We ran DFT-HSE06 on the (010) surface of Cs2SrZn2S4 (space group C2/m) (4.1 Å film) and found that its calculated smallest direct gap is 2.679 eV. When the (010) monoclinic SrSnS2 surface (space group #11) (d_slab = 10.4 Å) is calculated with vdW-DF2, the calculated smallest direct gap is 0.874 eV. We ran DFT-HSE06 on the (100) orthorhombic InGa2N2As surface (space group #44) (d_slab = 6.9 Å) (remark: doubtful) and found that its calculated smallest direct gap is 0.298 eV. When the (010) monoclinic Ga3Al3Sb2PAs3 surface (space group #8) (d_slab = 18.4 Å) is calculated with HLE16, the calculated smallest direct gap is 1.581 eV. When the (110) surface of In2AsBi (space group I-42d) (4.6 Å film) is calculated with DFT-HSE06, the calculated smallest direct gap is 1.932 eV. We ran DFT-PBEsol on the (100) orthorhombic Cd3Zn2Se2Te3 surface (space group #44) (d_slab = 6.5 Å) and found that its calculated smallest direct gap is 1.271 eV. When the (100) orthorhombic silver indium sulfide surface (d_slab = 10.5 Å) is calculated with DFT-HSE06, the calculated smallest direct gap is 1.858 eV. When bulk AgInS2 (Pna21) is measured, the band gap is 1.98 eV (300 K, polarized electroreflectance). When the (001) facet of monoclinic beryllium diphosphide (BeP2) (space group #14) (d_slab = 6.9 Å) is calculated with DFT-r2SCAN, the calculated smallest direct gap is 1.624 eV.